Calculated properties

Cs2CoTe3O12 (R-3m, #166); r2SCAN+U; net magnetization: 0.00 μ_B/atom
YNb3O6 (R-3, #148); r²SCAN; shear modulus: 45 GPa; Young modulus: 120 GPa
La5Nd3O12 (P3m1), start: r²SCAN; G0W0 from r2SCAN (remark: 4f levels left out); lowest direct Eg^QP (G0W0 from r2SCAN): 5.88 eV; energy difference between the lowest direct and fundamental quasiparticle gaps (G₀W₀, r²SCAN starting point): 0.19 eV
SrCu4As2 (R-3m, #166); r²SCAN; volume per atom: 16.8 Å³ per atom [measured: volume 17.08 Å³/atom (diffraction)]
Y3Ag2Al7 (R-3m, #166); r²SCAN; volume per atom: 19.4 Å³ per atom
Hf3Cu4Sn4 (P-43m, #215); r²SCAN; ρ: 9.20 g/cm^3; formation energy with respect to competing phases: 16 meV/atom; cohesive energy per atom: 4.57 eV atom⁻¹; N(EF): 0.06 per eV per atom
CaLa2AlBr3 (P4/mmm, #123); r2SCAN+rVV10; ρ: 4.24 g/cm^3; cohesive energy per atom: 4.17 eV atom⁻¹; N(EF): 0.193 per eV per atom
NaAlSe2 (I-42d, #122), (102) surface plane; r²SCAN; surface energy γ: 0.51 J/m^2
ordered Mg0.2Zn0.8Al2O4 (R3m, #160); HISS; computed bandgap energy Eg from HISS: 4.58 eV; computed difference between the lowest direct and fundamental band gaps (E_dir − Eg) in HISS: 0.02 eV
Hf5Ge2Si3O20 (I-4), interstitial Ni; the study of a defect (r2SCAN, against HSE06's band edges); defect formation enthalpy at mid-gap EF under the growth conditions most favourable to the defect: 3.08 eV; interstitial incorporation energy of nickel from its elemental phase, with the Fermi level at the centre of the band gap: 3.01 eV
δ′-SrSiO3; r²SCAN; electronic contribution to the dielectric constant from r2SCAN: 2.83
BaYPt4 (F-43m, #216); r²SCAN; volume per atom: 19.9 Å³ per atom
BiVO4 (P2_1/c, #14); r²SCAN; heat of formation: -2.10 eV atom⁻¹
WCo6Ga (Fm-3m, #225), (110) surface plane; r²SCAN; electron work function: 4.59 eV
NaHf2N3 (P-3m1), interstitial He; r²SCAN; binding energy of a single interstitial He atom: -1.26 eV; effective volume of one added helium atom: 5.8 Å^3; total magnetic moment of the cell with one extra He atom relative to the pristine cell: 0.00 Bohr magnetons
V15RhB16 (Pmm2, #25); r²SCAN; heat of formation: -0.86 eV atom⁻¹
ordered Sn0.7Ge0.3O2 (P2/c, #13); r²SCAN; heat of formation: -1.81 eV atom⁻¹
Ni2B (I4/mcm); r²SCAN; shear modulus: 114 GPa; Young modulus: 300 GPa
K3TlTiO2F4 (I4mm, #107); r2SCAN+rVV10; net magnetization: 0.00 μ_B/atom
ScFe4Co3 (P4/mmm); r²SCAN; largest site-resolved magnetic moment: 3.08 Bohr magnetons; saturation magnetization: 0.00 T; modulus of the electron spin polarization P(EF): 0.00 %; energy gain of the FM state over the most stable alternative spin configuration: -11 meV per magnetic atom
NbW3Mo2 (Imma), (332) surface; r²SCAN; surface energy γ: 3.38 J/m^2
KSc3Ta2W2O16 (P2/c); r²SCAN; computed minimum direct band gap: 3.90 eV; computed band gap including spin-orbit coupling: 3.82 eV
InAlO3 (Pna2_1, #33); HSE06; computed minimum direct band gap: 4.22 eV; ρ: 5.60 g/cm^3; formation energy with respect to competing phases: 71 meV/atom
NaAsS2 (C2/c); r²SCAN; volume per atom: 22.6 Å³ per atom [measured: NaAsS2 (P21/c): volume 23.13 Å³/atom (diffraction)]
BiHf23O48 (Imm2, #44); HSE06; computed Eg: 2.21 eV
ZnGa2SnAs4 (I-42m, #121); r2SCAN+rVV10; heat of formation: -0.34 eV atom⁻¹
Ba3Mo2O6N2 (R-3m, #166); r²SCAN; ρ: 5.45 g/cm^3; formation energy with respect to competing phases: 9 meV/atom; cohesive energy per atom: 5.74 eV atom⁻¹
Na2Sn3O7 (P-1); r2SCAN+rVV10; computed Eg: 2.81 eV
Sr23HgZr4O32 (Cmmm, #65); PBE0; computed Eg: 4.18 eV
CoNi5 (P4/mmm, #123); r²SCAN; largest site-resolved magnetic moment: 2.00 Bohr magnetons; saturation magnetization: 1.01 T; modulus of the electron spin polarization P(EF): 73 %; energy gain of the FM state over the most stable alternative spin configuration: 25 meV per magnetic atom
MgB2C2 (Pbcn), (100) surface; r²SCAN; electron work function: 2.66 eV
PbSe (Cmcm, #63); rev-vdW-DF2; heat of formation: -0.52 eV atom⁻¹ [measured: PbSe (cubic, Fm-3m): formation enthalpy -103 kJ/mol]